With mTASK, we obtain for half-Heusler YPtSb (at the r²SCAN equilibrium geometry) a calculated band gap of 0.54 eV. As measured, it has a band gap of 0.16 eV (high-temperature resistivity).
Calculations on triclinic Ba2B10O17 [P-1] (at the r²SCAN equilibrium geometry) with PBEsol with ACBN0's U's yield a calculated band gap of 7.96 eV.
With r2SCANh, we obtain for cubic Cs2SnI6 [Fm-3m] (geometry from r2SCAN plus rVV10 nonlocal correlation) a calculated band gap of 0.80 eV.
With DFT-PBE, we obtain for NbF5 [C2/m] (remark: it relaxed far from the starting structure) a calculated band gap of 4.95 eV.
With HSEsol, we obtain for LuFe2O4 [R-3m] a calculated band gap of 1.43 eV. In the lab, it shows a band gap of 0.5 eV (optical spectroscopy).
Calculations on tetragonal PdSe [P42/mbc] with vdW-DF2 yield a calculated band gap of 0.12 eV. Experimentally, PdSe (P42/m) has a band gap of 0.2 eV (thermal gap).
Calculations on calciotantite (CaTa4O11) with r2SCAN0 yield a calculated band gap of 6.28 eV. Experimentally, it has a band gap of 4.4 eV (powder).
With PBE0, we obtain for orthorhombic Pb2(VO)3(SeO3)5 [Pnma] (using the r2SCAN+U-optimized structure) a calculated band gap of 4.67 eV. As measured, Pb2(VO)3(SeO3)5 (orthorhombic) has a band gap of 3.14 eV.
Calculations on monoclinic Cu2GeS3 [Cc] (on the r2SCAN structure) with HSE06 with spin-orbit coupling yield a calculated band gap of 1.19 eV. As measured, it has a band gap of 1.65 eV (powder, 295 K, quantum-efficiency edge).
With CAM-B3LYP, we obtain for beta-AgI (geometry from r2SCAN plus rVV10 nonlocal correlation) a calculated band gap of 5.13 eV. In the lab, AgI (P63mc) shows a band gap of 2.8 eV (wurtzite, 300 K).
With HSE06, corrected for spin-orbit coupling, we obtain for monoclinic Bi3O4Cl [C2/c] a calculated band gap of 3.44 eV. In the lab, it shows an optical gap of 2.79 eV (at an unstated temperature, on a powder).
With G₀W₀@PBE, we obtain for Cs2AgBiBr6 [Fm-3m] (on the r2SCAN+rVV10 structure) a calculated band gap of 2.43 eV. Experimentally, it has a band gap of 2.19 eV (double perovskite, earlier high-pressure experiment).